Calculated properties

Calculations on SrPdAs in P6_3/mmc with DFT (PBEsol) yield a formation energy of -0.96 eV/atom.
With PBEsol+DMFT, we obtain for ScMnPb in P6_3/mmc a calculated band gap of 0.00 eV.
Calculations on AgGaCl3Br in P1 (-1% uniaxial strain along [100]) with HSE06 hybrid DFT yield a calculated smallest direct gap of 4.729 eV.
Calculations on Sr3Bi2O4Te2 in R-3m with rVV10 yield a hole mass (harmonic mean over directions) of 0.221 m_e, a shear modulus (Hill average) of 21.12 GPa, a Young's modulus (Hill average) of 55.56 GPa, an elastic constant C11 of 104.8 GPa and an elastic constant C12 of 47.74 GPa.
Calculations on LiTlCl2 in Cmcm (-1.5% biaxial strain in the (010) plane) with r2SCAN meta-GGA yield a calculated smallest direct gap of 4.109 eV.
With revTPSS, we obtain for L10 CoPt in P4/mmm (-1% uniaxial strain along [001]) a density of states within about 0.2 eV of the Fermi level of 0.943 states/eV per atom, a mean Fermi velocity of 4.189 10⁵ m/s, a spin polarisation near the Fermi level of -58.99 %, a largest spin moment on one atom of 1.910 μB, an energy relative to the unstrained cell of 0.921 meV/atom and a uniaxial stress, positive in tension of -2.304 GPa. As measured, CoPt (P4/mmm) has an ordered moment of 1.7 μB (for Co, on a powder).
With r2SCAN meta-GGA, we obtain for Rb2NaCaF6 in Fm-3m (at 3 GPa) a lowest optical phonon at the zone centre (negative if imaginary) of -39.64 cm⁻¹.
With vdW-DF-C09, we obtain for Cu2ZnSnSe4 in I-42m (-2.4% uniaxial strain along [110]) a calculated band gap of 0.00 eV. Measurements on unstrained Cu2ZnSnSe4 (I-4) find a band gap of 0.96 eV (300 K, direct, optical absorption).
Calculations on FeB in Cmcm (+6.75% shear strain between [100] and [001]) with r2SCAN meta-GGA (remark: without LO-TO splitting) yield a highest zone-center phonon of 837 cm-1.
Calculations on Al2BP2As in I-4m2 (-0.8% biaxial strain in the (001) plane) with DSH yield a calculated band gap of 1.55 eV.
Calculations on ordered Zr0.5Ti0.5WSi in P4mm with HSE06 hybrid DFT yield a density of states within about 0.2 eV of the Fermi level of 0.560 states/eV per atom.
Calculations on YSc3Ga2N6 in P2/m with vdW-DF3-opt2 yield a volume of 11.4 Å³/atom.
With DFT (PBEsol), we obtain for ordered Sc0.5Al0.5N in C2/m (remark: without LO-TO splitting) a highest zone-center phonon of 700 cm-1.
Calculations on CoAg5 in Cmmm with DFT (PBEsol) (remark: not the ground state) yield a transverse speed of sound in a polycrystal of 1.901 km/s and an elastic Debye temperature of 254.2 K.
Calculations on NbSbP2O10 in P4mm with r2SCAN meta-GGA yield a static dielectric constant of 11.2.
Calculations on Hf2ZrN2 in R-3m with DFT (PBEsol) yield a resistivity times mean free path, ρλ (in the basal plane) of 25.78 10⁻¹⁶ Ω m², a resistivity times mean free path, ρλ (along c) of 15.66 10⁻¹⁶ Ω m², a Poisson's ratio (Hill average) of 0.244, a longitudinal speed of sound in a polycrystal of 5.847 km/s, a transverse speed of sound in a polycrystal of 3.402 km/s and an elastic Debye temperature of 468.5 K.
Calculations on Mg8Sr3Er in P-4m2 with DFT (PBEsol) (remark: doubtful: the run may have ended in a false, metastable or unconverged electronic or spin state) yield a magnetic moment of 0.20 μB/atom.
Calculations on ScPS2Se2 in C2 with r2SCAN meta-GGA yield a lowest optical phonon at the zone centre (negative if imaginary) of 62.72 cm⁻¹.
With r2SCAN meta-GGA, we obtain for Mg3Zn3Se4Te2 in P3m1 a lattice constant a of 4.220 Å, a lattice constant c of 20.67 Å, a density of 4.376 g/cm³ and a mean distance to the nearest neighbour of 2.524 Å.
With DFT (PBEsol), we obtain for HfPtSi in P6_3mc a density of states within about 0.2 eV of the Fermi level of 0.224 states/eV per atom, a shear modulus (Hill average) of 78.60 GPa, a Young's modulus (Hill average) of 205.4 GPa, an elastic constant C11 of 300.4 GPa, an elastic constant C12 of 158.7 GPa and an elastic constant C13 of 118.0 GPa.
With DFT-LDA, we obtain for ZrSnPtTe6 in Cm (remark: doubtful: it includes the strain energy of another functional's geometry) a formation energy of -0.40 eV/atom.
Calculations on Sr2CaGaN3 in P4/mmm with SOGGA yield a calculated band gap of 0.00 eV.
With GAM, we obtain for Ga6P2AsSb3 in P3m1 a formation energy of -0.18 eV/atom.
With r2SCAN meta-GGA, we obtain for B3N2P in I-4m2 (+1.5% biaxial strain in the (110) plane, other dimensions held) a mean distance to the nearest neighbour of 1.693 Å, a shortest distance from N to its first shell of neighbours of 1.653 Å and a longest distance from N to its first shell of neighbours of 1.660 Å.